According to GFN1-xTB (tight binding), Mo$_2$SSe$_3$ [Imm2] (remark: doubtful: it relaxed to a cell whose proportions differ from the given one's by over 8%) has a mean atomic volume of 19.6 Å3/atom. According to revPBE, spinel MgGa$_2$O$_4$ (biaxial ε$_∥$ = +1.5%, (001) plane) has a mean atomic volume of 11.4 Å3/atom. According to PBEsol, CdZnS$_2$ [P3m1] has a mean atomic volume of 21.9 Å3/atom. According to r²SCAN, TaTiRu$_3$Co$_3$ [P4mm] has a mean atomic volume of 12.9 Å3/atom. According to r²SCAN, Ga4Sb3N [P-43m] has a mean atomic volume of 23.6 Å3/atom. At the PET-OMat-S (machine-learned potential) level, Cu2ZnSnSe4 [Fmm2] shows a mean atomic volume of 23.9 Å3/atom. Measurements on Cu2ZnSnSe4 (I-42m) find a volume of 22.93 Å³/atom (diffraction). At the PET-OMat-S+D3(BJ) (machine-learned potential) level, WMo$_3$S$_8$ [P$\bar{6}$m2] (biaxial ε$_∥$ = -1%, (0001) plane) shows a mean atomic volume of 17.2 Å3/atom. At the PBEsol level, Mg$_3$Cd$_2$Zn$_3$S$_8$ [Cmm2] shows a mean atomic volume of 21.8 Å3/atom. According to MACE-MPA-0 (machine-learned potential), HgZnSe$_2$ [P3m1] has a mean atomic volume of 27.2 Å3/atom. At the PBEsol level, BAl$_3$N$_4$ [P$\bar{4}$3m] shows a mean atomic volume of 9.3 Å3/atom. According to CHGNet 0.3.0+D3(BJ) (machine-learned potential), α-LiAlO$_2$ (under uniaxial strain of +1.6% in the [1$\bar{1}$00] direction) has a mean atomic volume of 8.1 Å3/atom. Experiment gives unstrained LiAlO2 (P41212) a volume of 10.43 Å³/atom (345 K, diffraction). According to GFN1-xTB (tight binding), In$_5$NP$_2$As$_2$ [R3m] has a mean atomic volume of 25.0 Å3/atom. At the PBE level, Zr$_6$CN$_5$ [P$\bar{3}$m1] shows a mean atomic volume of 12.3 Å3/atom. At the WC level, BP [P$\bar{6}$m2] shows a mean atomic volume of 10.3 Å3/atom. When BP (F-43m) is measured, the volume is 11.68 Å³/atom (diffraction). At the PBE level, Cd$_4$Zn$_2$S$_3$Se$_3$ [P3m1] (biaxial ε$_∥$ = +0.75%, (0001) plane) shows a mean atomic volume of 26.1 Å3/atom. According to SCAN, LaB6 [Pm-3m] (+0.75% uniaxial strain along [001]) has a mean atomic volume of 10.2 Å3/atom. In the lab, unstrained LaB6 (Pm-3m) shows a volume of 10.26 Å³/atom (diffraction).